Calculated properties

## In2GaAsSb2 (Imm2)
DFT (r2SCAN) results
calculated bandgap energy: 0.00 eV

## PdV₃N (#221)
HSE12s results
lowest ω_opt(Γ) (< 0 if imaginary): 164.4 cm^-1

## InCo₂Ti (#225)
DFT (PBEsol) results
remark: without LO-TO splitting
highest phonon wavenumber at q = 0 (without LO–TO splitting): 235 cm^-1

## SnHfO₄ (#31)
DFT (PBEsol) results
Voigt–Reuss–Hill shear modulus: 94.27 GPa
Hill Young's modulus EH: 244.4 GPa
Poisson's ratio νH in the Hill approximation: 0.296
aggregate compressional wave velocity VP: 5.744 km s⁻¹
speed of sound (shear waves, polycrystal): 3.091 km s⁻¹

## InSbS4 (C2/m)
DFT (r2SCAN) results
average volume per atom: 24.2 Å^3/atom

## IrBaO₂ (#63)
DFT (PBEsol) results
ΔHf: -1.62 eV atom⁻¹

## TiCoBi (F-43m)
DFT (r2SCAN) results
calculated bandgap energy: 1.00 eV

## In₃PtLa (#107), (001)-plane biaxial strain: +2%
DFT (r2SCAN) results
average volume per atom: 25.0 Å^3/atom

## SnZnNiCo (#119), lattice fixed to that of CoNiZnGe
MVS results
net magnetization: 0.00 μ_B/atom

## Ga₄Zn₃Y (#123)
DFT (PBEsol) results
compression modulus: 80 GPa

## A15 IrV₃, under uniaxial strain of +3% in the [001] direction
DFT (LDA) results
calculated bandgap energy: 0.00 eV
experiment: unstrained IrV3 (A15, Pm-3n): band gap 0 eV (a metal, no gap)

## NbTa₂CN₂ (#6), [100], [010] shear strain component = +4.5%
DFT (LDA) results
density of electronic states g(E) within roughly 0.2 eV on either side of the Fermi level: 0.231 states/eV per atom

## Ga₄BAs₅ (#160)
GFN1-xTB (tight binding) results
average volume per atom: 21.8 Å^3/atom

## BiK₃Te₄ (#217), lattice fixed to that of K₃SbTe₄
DFT (PBEsol) results
calculated bandgap energy: 0.00 eV

## Y₂C electride, +1.6% biaxial strain in (0001), no Poisson relaxation
HSE12s results
density of electronic states g(E) within roughly 0.2 eV on either side of the Fermi level: 0.623 states/eV per atom
mean Fermi velocity ⟨vF⟩: 2.123 10⁵ m/s
elastic strain energy: 7.614 meV per atom
mean biaxial stress (tension positive): 3.226 GPa

## CdHgO2 (R-3m)
DFT (r2SCAN) results
average volume per atom: 16.4 Å^3/atom
experiment: CdHgO2 (C2/m): volume 15.04 Å³/atom (diffraction)